DFT results

Crystal & Space group & System & Method & Remark & Formation energy [eV per atom] & measured \\
\hline
LaYSc$_2$Cu$_4$O$_8$ & C2/m & - & BEEF-vdW & doubtful: it includes the strain energy of another functional's geometry & -2.36 & - \\
Sr$_3$Mg$_2$Cu$_2$As$_4$ & P$\bar{3}$m1 & - & PET-OMat-S+D3(BJ) (machine-learned potential) & - & -0.86 & - \\
Sr$_2$Ag$_2$In & C2/c & - & HSE06 & doubtful: it includes the strain energy of another functional's geometry & -0.36 & - \\
Zr$_2$Ag$_2$In$_3$Sn & Fmmm & - & r2SCAN & - & -0.31 & - \\
Pb$_5$STe$_4$ & C2/m & - & HSE06 & - & -0.47 & - \\
Ga$_5$Sb$_2$AsSe$_3$ & Pmm2 & - & PBEsol & - & -0.31 & - \\
Sn$_3$S$_2$Se$_4$ & C2/m & nanosheet, 1 monolayer & LDA & - & -0.32 & - \\
LiZnPO$_4$ & I$\bar{4}$ & - & MACE-MPA-0 (machine-learned potential) & - & -2.29 & - \\
NbW$_4$S$_8$Se$_2$ & Cm & - & r2SCAN+rVV10 & - & -0.98 & - \\
W$_2$RuIr & C2/m & - & PET-OMAD-S (machine-learned potential) & - & -0.14 & - \\
SrAu$_2$SnS$_4$ & I222 & - & AM05 & - & -0.65 & - \\
BaRhPdBi$_2$ & P2$_1$/m & - & HSE06 & doubtful: it includes the strain energy of another functional's geometry & -0.71 & - \\
ZnCu & Fd$\bar{3}$m & - & HSE06 & - & -0.08 & ZnCu (Pm-3m): formation enthalpy -23.9 kJ/mol \\
LaSe2 & P21/c & - & PET-OMat-S (machine-learned potential) & - & -1.77 & - \\
MgBeHg$_4$S$_6$ & Cm & - & PET-OMat-S (machine-learned potential) & - & -0.47 & - \\
TiCoNiZn & F$\bar{4}$3m & - & r2SCAN+rVV10 & - & -0.32 & - \\
Zr$_2$TiAu & P4/mmm & - & BEEF-vdW & doubtful: it includes the strain energy of another functional's geometry & -0.26 & - \\
BeCdPb$_2$As$_4$ & I$\bar{4}$2m & - & MACE-MPA-0 (machine-learned potential) & - & 0.02 & - \\
TaWN & P31m & - & r2SCAN+D3(BJ)-ATM & - & -0.58 & - \\
MnPdCo$_3$Ni$_3$ & Pm & - & OFR2 & doubtful: it includes the strain energy of another functional's geometry & 0.05 & - \\
BaBi$_2$O$_6$ & P$\bar{3}$1m & - & r2SCAN+D4 & - & -1.54 & - \\
Mg$_4$SnGeO$_8$ & F$\bar{4}$3m & - & HSE06 & - & -2.40 & - \\
Ba$_3$Sr$_3$Ge$_2$O$_2$ & R$\bar{3}$m & - & MACE-MPA-0 (machine-learned potential) & - & -1.37 & - \\
Ti$_3$Mo$_5$ & C2/m & - & r2SCAN+D3(BJ)-ATM & - & -0.10 & - \\